* C15 Co2Zr: HSEsol enthalpy of formation -0.14 eV per atom; vs lab value: formation enthalpy -107 kJ/mol (298 K, direct synthesis calorimetry)
* full-Heusler SnMnPd2: PBEsol enthalpy of formation -0.36 eV per atom